Compound, Symmetry, System, Method, Remark, Result, experiment
FeMoO7V, P-1, "neutral molybdenum vacancy, Mo-rich conditions", r2SCAN+U, -, defect formation energy 9.62 eV, -
rock salt cadmium oxide, -, oxygen interstitial, "the study of a defect (r2SCAN, against HSE06's band edges)", -, ΔHf of the defect at EF = E_VBM + Eg/2 in its most favorable growth limit 2.77 eV; interstitial E_f at EF = Eg/2 (elemental chemical potential) 1.67 eV, -
O6Ra3Sc2, I4/mmm, -, HSE06, -, calculated direct gap Eg^dir 3.26 eV; calculated energy gap including spin-orbit interaction 3.27 eV, -
(100) GaMg surface, I4_1/a, -, the study of adsorption in HSE06 (starting from r2SCAN's structures), -, E_ads(Cl) from HSE06 -1.742 eV, -
CNi12Pd12Si24, Pm, spin polarization neglected, r2SCAN, -, formation enthalpy -0.41 eV atom⁻¹, -
orthorhombic perovskite scandium chromite, -, -, r2SCANh, -, calculated Eg 3.82 eV, -
B2GaIr2, I4/mmm, -, r2SCAN, -, volume 11.4 A^3/atom, -
HfO16Zr7, P1, -, r2SCAN, -, K0 208 GPa, -
HfCo2Al5, I4/mmm, -, r2SCAN, the magnetic order is undecided, magnetization M 0.05 μ_B/atom, -
(001) Hf3N2Ti surface, C2/m, -, r2SCAN, -, surface energy σ 2.29 J m-2, -
chalcopyrite-ordered AsGa2Sb, -, -, r2SCAN+rVV10, -, elongation of the equilibrium crystal shape 1.03; equilibrium crystal shape (ECS) flatness 1; Wulff area ratio A_{hkl}/A_total for the dominant form 53 %; average surface energy of the equilibrium crystal shape 0.77 J m-2; formation energy at a particle size of 5 nm -0.151 eV atom⁻¹; ECS sphericity 0.94, -
(100) Ga3Pd2Sr surface, Cmcm, -, r2SCAN, -, r2SCAN energy change on adsorption of H2S without dissociation -0.57 eV, -
(103) niobium phosphide surface, I4_1md, -, r2SCAN, -, surface energy σ 2.30 J m-2, -
Y3MgRu2, P4/mmm, -, r2SCAN, -, formation enthalpy -0.30 eV atom⁻¹, -
CuIIn2S3, Cm, -, an optimally tuned hybrid (PBE-based), -, tuned short-range Fock exchange fraction α 27.8 %; Wannier function spread (tuning orbital) 0.62 Å², -
CdCu2S3SeSn, Cm, -, HSE06, -, calculated Eg 1.00 eV, -
HgO27Zn26, F-43m, -, HSE06, -, formation enthalpy -1.47 eV atom⁻¹, -
Cu28La3O48Tm, Fm-3, -, r2SCAN+U, -, K0 201 GPa, -
cubic Hf3N4, I-43d, -, r2SCAN, -, calculated Eg 1.36 eV, band gap = 2.05 eV (soft X-ray absorption and emission spectroscopy)
Al5Ge, Cmmm, fluorine interstitial, r2SCAN, -, change in cell volume induced by one extra fluorine atom 16.1 Å^3; change in total magnetic moment of the cell on adding one F atom 0.00 Bohr magnetons, -
(211) A15 trimolybdenum silicide surface, Pm-3n, -, r2SCAN, -, work function Φ 4.24 eV, -
B2O6PbSn, R-3, -, an optimally tuned hybrid (PBE-based), -, tuned short-range Fock exchange fraction α 28.7 %; Wannier function spread (tuning orbital) 0.92 Å², -
IrO4Tm, P2_1/c, -, r2SCAN, -, volume 11.8 A^3/atom, -
CaAl2O4, P6322, (11-20) surface, r2SCAN+rVV10, about 1.7 eV less on a face of like energy; a learned potential puts a cut that couldn't be used 0.34 J/m² lower; the crystal distorts in a learned potential, EA (semi-local DFT) 3.63 eV; semilocal IP 7.33 eV, -